Simulation summary

Sn2HfGeO8 in Cmm2, no. 35 | LDA | calculated lowest direct band-gap energy E_dir: 1.999 eV
ordered Na0.5Li2.5Sb in P3m1, no. 156 | GW (G₀W₀@PBE) | calculated Eg: 1.29 eV
MgFeCo2 in Fm-3m, no. 225 | r2SCAN (remark: doubtful: it includes the strain energy of another functional's geometry) | enthalpy of formation: 0.06 eV/atom
Ta3Co3Ge2Si in P-6 | r2SCAN (remark: doubtful: it includes the strain energy of another functional's geometry) | enthalpy of formation: -0.37 eV/atom
AgLi5Te3 in P-62m, no. 189 | r2SCAN | enthalpy of formation: -0.78 eV/atom
Sn2AuCu2Ag in I4mm, no. 107, +1% (100) biaxial strain | PBE | length of lattice vector c: 12.95 Å | calculated density: 9.723 g/cm³ | average nearest-neighbor distance: 2.735 Å | minimum distance from Cu to its nearest neighbors: 2.678 Å | largest Cu–ligand distance in the first coordination shell: 2.972 Å | strain perpendicular to the (100) plane: -1.145 %
B2 LiMg | SevenNet-0 (machine-learned potential) (remark: without LO-TO splitting) | ω_max(Γ): 284 cm⁻¹
HfSn4Ge3 in P3m1, no. 156 | rSCAN (remark: doubtful: it includes the strain energy of another functional's geometry) | enthalpy of formation: 0.23 eV/atom
ordered In0.5Al0.5N in P3m1, no. 156 | r2SCAN+D3(BJ) | volume: 12.8 Å³/atom
corundum-type Ti2O3 in R-3c, +3% biaxial strain in the (0001) plane | LDA | calculated Eg: 0.00 eV [experiment: unstrained Ti2O3 (corundum, R-3c): band gap = 0.1 eV (earlier experiment)]
VMoS4 in P-6m2, no. 187, -3.6% (0001) biaxial strain | PBE+D3(BJ) | lattice parameter a: 3.032 Å | length of lattice vector c: 11.99 Å | calculated density: 4.788 g/cm³ | average nearest-neighbor distance: 2.345 Å | minimum distance from S to its nearest neighbors: 2.313 Å | largest S–ligand distance in the first coordination shell: 2.376 Å
NiCuSe2S2 in P2/m, +1.5% uniaxial strain along [001] | PBEsol | volume: 16.8 Å³/atom